At the MACE-MPA-0 (machine-learned potential) level, ordered Mg$_{2}$Si$_{0.5}$Ge$_{0.5}$O$_{4}$ (P3m1) shows a bulk modulus of 107 GPa.
According to PBEsol, SiPtO$_{4}$ (I4$_{1}$md) has a hole mass (harmonic mean over directions) of 1.586 m_e.
At the HSE06+BSE level, YAlO$_{2}$S (P4mm) shows a binding energy of the lowest direct exciton of 0.367 eV and a refractive index at 589 nm with excitons of 2.183.
At the r²SCAN level, LaCuGe$_{2}$ (R-3m) shows a volume of 20.3 Å³/atom.
According to PBEsol+DMFT, rhombohedral NaRhF6 (R-3) has a largest lasting moment of a d shell in the paramagnet of 1.669 μB and a largest instantaneous moment of a d shell of 2.033 μB.
According to PET-OMat-S (machine-learned potential), HfPdGe (F-43m) has a volume of 19.3 Å³/atom.
At the mBEEF level, PtRh (P-6m2) shows a volume of 14.1 Å³/atom.
Measurements on unstrained LiZnPO4 (Cc) find a volume of 11.97 Å³/atom (diffraction). At the r²SCAN level, LiZnPO$_{4}$ (I-4) (-0.5% [100] uniaxial strain) shows a volume of 11.8 Å³/atom.
At the r2SCAN+SOC level, ordered TaSnS$_{3.5}$Se$_{0.5}$ (P3m1) (-0.75% [11-20] uniaxial strain) shows a density of states within about 0.4 eV of the Fermi level of 0.299 states/eV per atom.
At the PBEsol level, rhombohedral InScAl3N5 (No. 160) (on the lattice of InGaAl3N5) shows a lowest optical phonon at the zone centre (negative if imaginary) of 53.99 cm⁻¹, a mean electronic relative permittivity of 5.703, a long-wavelength refractive index (mean over directions) of 2.388 and a birefringence (extraordinary less ordinary index) of -0.042.
According to PET-OMat-S (machine-learned potential), ordered LiMg$_{0.5}$Zn$_{0.5}$H$_{3}$ (R3) (at 3 GPa) has a volume of 8.4 Å³/atom.
At the SevenNet-0 (machine-learned potential) level, HfV$_{2}$Rh$_{9}$ (P-3m1) shows a formation energy of -0.49 eV/atom.